DFT results

Cs6Mo2O9 in Fm-3m, No. 225, no spin by DFT (PBE) -> cell volume per atom 31 Å³ per atom
RbCaAs in P4/nmm, No. 129 by r2SCAN+rVV10 -> cell volume per atom 34 Å³ per atom
LiMn2N2 in I4/mmm, No. 139 by r2SCAN meta-GGA -> cell volume per atom 10 Å³ per atom
CoPt3Sn2Se12 in C2/m, No. 12, no spin by r2SCAN+rVV10 -> cell volume per atom 22 Å³ per atom
Ge in P6/mmm, No. 191 by r2SCAN meta-GGA -> cell volume per atom 19 Å³ per atom [experiment: Ge (Fd-3m): volume = 22.63 Å³/atom (diffraction)]
Y4CO2Se2 in R-3m, No. 166 by r2SCAN meta-GGA -> cell volume per atom 19 Å³ per atom
Sc3Pt2 in R-3, No. 148 by r2SCAN meta-GGA -> cell volume per atom 20 Å³ per atom
KMnFeS3 in C2221, No. 20 by r2SCAN+rVV10 -> cell volume per atom 23 Å³ per atom
Na2GeSe3 in C2/m, No. 12 by r2SCAN meta-GGA -> cell volume per atom 29 Å³ per atom
Ta2Nb2W3 in I4/mmm, no spin by r2SCAN meta-GGA -> cell volume per atom 17 Å³ per atom
NaBiF6 in R-3, No. 148 by r2SCAN meta-GGA -> cell volume per atom 16 Å³ per atom [experiment: volume = 16.36 Å³/atom (diffraction)]
P in I4/mcm, No. 140 by r2SCAN+rVV10 -> cell volume per atom 17 Å³ per atom [experiment: P (Cmce): volume = 19.03 Å³/atom (293 K, diffraction)]
YbBr2 in P42/mnm, No. 136 by r2SCAN meta-GGA -> cell volume per atom 34 Å³ per atom [experiment: YbBr2 (Pnnm): volume = 33.46 Å³/atom (diffraction)]
Cu2Cd3P10 in R3m by DFT (PBE) -> cell volume per atom 20 Å³ per atom
elpasolite Cs2NaScF6 by r2SCAN meta-GGA -> cell volume per atom 17 Å³ per atom
Cu2NiSn3S8 in R-3m, No. 166 by r2SCAN meta-GGA -> cell volume per atom 20 Å³ per atom
K4Sb3AsO12 in R-3m by r2SCAN meta-GGA -> cell volume per atom 14 Å³ per atom
RbNaPtC2 in P-3m1, No. 164 by r2SCAN+rVV10 -> cell volume per atom 23 Å³ per atom
Bi3Fe5O12 in Ia-3d by r2SCAN+U -> cell volume per atom 13 Å³ per atom
VS in Pmmn, No. 59 by r2SCAN+rVV10 -> cell volume per atom 16 Å³ per atom [experiment: VS (P63/mmc): volume = 14.21 Å³/atom (diffraction)]
MgSiN2 in R-3m, No. 166 by HSE06 hybrid DFT -> cell volume per atom 8 Å³ per atom
Mg2InAlS4 in I-42m by r2SCAN meta-GGA -> cell volume per atom 23 Å³ per atom
ZnTi(BO3)2 in R-3, No. 148 by HSE06 hybrid DFT -> cell volume per atom 9 Å³ per atom
VMoO5 in P4/n, No. 85 by r2SCAN+U -> cell volume per atom 13 Å³ per atom [experiment: volume = 13.30 Å³/atom (diffraction)]
LiMoN2 in R3m, No. 160 by r2SCAN+rVV10 -> cell volume per atom 10 Å³ per atom
AgAsO2 in C2, No. 5 by r2SCAN meta-GGA -> cell volume per atom 17 Å³ per atom
Sc3OsBe3Si2 in P-62m, No. 189 by r2SCAN meta-GGA -> cell volume per atom 15 Å³ per atom
NbSiSe2Br6 in P1, No. 1 by r2SCAN+D4 -> cell volume per atom 31 Å³ per atom
BaSr(O2)3 in Pm-3 by DFT (PBE) -> cell volume per atom 15 Å³ per atom
Ca2AgGa in Fm-3m, No. 225 by r2SCAN meta-GGA -> cell volume per atom 25 Å³ per atom
Sc6CoSn2 in P-62m, No. 189 by DFT (PBE) -> cell volume per atom 22 Å³ per atom
Sb6O13 in Imm2, No. 44 by r2SCANh -> cell volume per atom 14 Å³ per atom